Computed values

## nickel nitride (Ni3N) [P6_322, no. 182], (0001) biaxial strain, ε = -1%
PBE+rVV10L results
volume: 9.7 Å³ per atom

## ZrTiSn2S8, sheet
GGA-PBE results
hole mass (harmonic mean over directions): 0.667 m_e

## Mn-Fe-Co-Ni compound MnFe2CoNi8 [Pmm2, no. 25], (010) biaxial strain, ε = +0.8%
GGA-PBE results
net moment: 1.30 μB per atom

## Cu-Ni-Sn compound Cu5NiSn2 [Pmm2, no. 25]
r²SCAN results
longest distance from Cu to its first shell of neighbours: 2.961 Å

## YCd4PO4 [P4/mmm, no. 123], (001) biaxial strain, ε = +2.4%
rev-vdW-DF2 results
remark: doubtful: it includes the strain energy of another functional's geometry
energy relative to the unstrained cell: 16.50 meV/atom

## tungsten molybdenum nitride (W2MoN3) [Amm2, no. 38]
GGA-PBEsol results
density of states within about 0.2 eV of the Fermi level: 0.506 states/eV per atom

## ordered Mg0.5Zn0.5O [R3m, no. 160], (0001) biaxial strain, ε = +1.6%
GGA-PBE results
lattice constant a: 3.323 Å
lattice constant c: 15.74 Å
density: 4.029 g/cm³
mean distance to the nearest neighbour: 2.002 Å
shortest distance from O to its first shell of neighbours: 1.998 Å
longest distance from O to its first shell of neighbours: 2.028 Å

## HfPtS4 [P2/m], -0.75% biaxial strain in the (100) plane
rev-vdW-DF2 results
theoretical smallest direct gap: 0.961 eV

## AgO4I [I-42m, no. 121]
LDA results
remark: doubtful: it includes the strain energy of another functional's geometry
energy of formation: -0.11 eV per atom

## rubidium niobium vanadium oxide (Rb2Nb4V2O13) [C2/m, no. 12]
PBE+U results
lattice constant a: 16.23 Å
lattice constant b: 4.046 Å
lattice constant c: 9.652 Å
β of the conventional cell: 99.70 °

## AgGaSeTe [P4/mmm]
r²SCAN results
volume: 22.7 Å³ per atom

## CSi11 [Cm, no. 8]
PET-OMat-S (machine-learned potential) results
volume: 18.4 Å³ per atom

## half-Heusler MnPdSb [F-43m, no. 216], non-spin-polarized
GGA-PBEsol results
remark: doubtful
density of states within about 0.4 eV of the Fermi level: 2.486 states/eV per atom

## HfZrTi2Mo2N6 [Pm, no. 6], (001) biaxial strain, ε = -2%
r²SCAN results
longest distance from Zr to its first shell of neighbours: 2.259 Å
strain normal to the (001) plane: 1.747 %

## ruthenium niobium oxide (RuNbO4) [Cmmm, no. 65], [010] axis strained uniaxially by -2.4%
GGA-PBE results
density of states within about 0.2 eV of the Fermi level: 0.622 states/eV per atom

## Co2Ni2SiGe3 [Pm, no. 6], (001) biaxial strain, ε = +0.8%
GGA-PBEsol results
volume: 12.7 Å³ per atom

## Ti3HfCN3 [R3m], +1% biaxial strain in the (0001) plane
optB88-vdW results
volume: 10.4 Å³ per atom

## Cs-Zn-Al compound CsZn2Al2 [I4/mmm, no. 139]
GGA-PBEsol results
lowest optical phonon at the zone centre (negative if imaginary): 44.09 cm⁻¹

## SnBiSbTe4, sheet, +1% uniaxial strain in its plane, at right angles to a shortest lattice vector
GGA-PBEsol results
mean electron mass: 0.10 electron masses

## NiCu3Al4 [Pmmm], +1.2% uniaxial strain along [100]
PET-OMat-S (machine-learned potential) results
volume: 12.9 Å³ per atom

## scandium indium nitride (Sc5InN6) [C2/m, no. 12]
r²SCAN results
volume: 11.6 Å³ per atom

## rutile (TiO2), shear strain of +5.4% between the [110] and [001] directions
GGA-PBEsol results
remark: without LO-TO splitting
top optical phonon: 797 cm⁻¹
experiment: unstrained TiO2 (rutile, P42/mnm): highest zone-centre phonon 826 cm⁻¹ (Raman)

## calcium zinc oxide (CaZnO2) [P-4m2, no. 115]
GGA-PBE results
elastic Debye temperature: 357.6 K

## Bi2O2Te [I4/mmm, no. 139], in the unit cell of Bi2O2Se
GGA-PBEsol results
elastic constant C44: 58.37 GPa